First-principles data

Calculations on α-MnMoO₄ with BLYP yield a spin contribution to the Mn magnetic moment of 3.99 Bohr magnetons.

With PBE0, we obtain for antifluorite Li2Se [Fm-3m] a calculated Eg of 4.5 eV.

With hybrid DFT (HSE06), we obtain for orthorhombic Cs₂HgSe₂ [Pbam] (geometry: r2SCAN-rVV10) a calculated Eg of 2.9 eV. In the lab, it shows a band gap of 2.9 eV (powder, diffuse reflectance).

With r2SCAN+U, harmonic, we obtain for mcconnellite (CuCrO₂) (remark: without LO-TO splitting) a top zone-centre optical mode of 703 cm⁻¹. Experimentally, it has a highest zone-centre phonon of 703 cm⁻¹ (3-layer polytype, powder, Raman).

Calculations on monoclinic SrAl₂O₄ [P2₁] (r2SCAN-optimized structure) with evGW0 yield a calculated Eg of 7.7 eV. In experiments on it, the optical gap is 6.5 eV (onset of fundamental absorption in VUV spectra).

Calculations on C54-TiSi₂ with optB86b-vdW yield a polycrystalline shear modulus G of 113 GPa, an E (polycrystalline average) of 269 GPa, a ν_iso of 0.189, a single-crystal elastic constant C11 of 311 GPa, a single-crystal elastic constant C12 of 28.6 GPa and a single-crystal elastic constant C13 of 85.1 GPa. In the lab, it shows a shear modulus of 115 GPa, a Young's modulus of 270 GPa (orthorhombic) and a Poisson's ratio of 0.24.

With PBE+D3, we obtain for rutile CrO₂ [P4₂/mnm] a length of lattice vector a of 4.420 Å and a unit-cell edge length c of 2.913 Å. In the lab, CrO2 (P42/mnm) shows a = 4.42, c = 2.92 Å (rutile).

With vdW-DF3-opt2, we obtain for fcc Ni a cell volume per atom of 11 Å³ per atom. Experimentally, it has a volume of 10.94 Å³/atom (293 K, diffraction).

With vdW-DF-cx, we obtain for L12 TaRh₃ a formation energy per atom of -0.6 eV/atom.

With revPBE+D3, we obtain for orthorhombic BaHo₂ZnO₅ [Pnma] (remark: of the electrons alone, at long wavelengths) a refraction index of 2.13 and a birefringence of 0.0253.

With r2SCAN0, we obtain for chalcopyrite ZnGeAs2 [I-42d] (on the r2SCAN structure) a calculated Eg of 1.8 eV. Experiment gives it a band gap of 1.15 eV.

Calculations on orthorhombic Eu₃Sb₄S₉ [Pnma] with revPBE+D3 yield a length of lattice vector a of 16.002 Å, a lattice parameter b of 3.950 Å and a unit-cell edge length c of 23.026 Å. As measured, Eu3Sb4S9 (Pnma) has a = 16.495, b = 4.031, c = 23.843 Å (diffraction, on the paper's own axes).

Calculations on monoclinic Pb₂Nb₂O₃(SeO₃)₄ [C2/c] with BEEF-vdW yield a cell volume per atom of 17 Å³ per atom. As measured, Pb2Nb2O3(SeO3)4 (C2/c) has a volume of 15.45 Å³/atom (293 K, diffraction).

Calculations on V2CAs [P63/mmc] with PBE+D3 yield a net magnetic moment μ of 0.0 μ_B/atom.

Calculations on magnesite (MgCO3) [R-3c] with MS2 yield a polycrystalline shear modulus G of 71.4 GPa, an E (polycrystalline average) of 178 GPa, a ν_iso of 0.246, a single-crystal elastic constant C11 of 270 GPa, a single-crystal elastic constant C12 of 75.2 GPa and a single-crystal elastic constant C13 of 60.4 GPa. Measurements on it find a shear modulus of 68 GPa (magnesite), a Young's modulus of 169.7 GPa (magnesite), a Poisson's ratio of 0.247 (magnesite), a C11 of 262 GPa (Brillouin scattering), a C12 of 75.6 GPa (ultrasonic) and a C13 of 58.8 GPa (magnesite).

Calculations on Laves phase CsBi₂ with r2SCAN0 yield a length of lattice vector a of 9.743 Å. Experiment gives it a = 9.76 Å (C15 Cu2Mg type).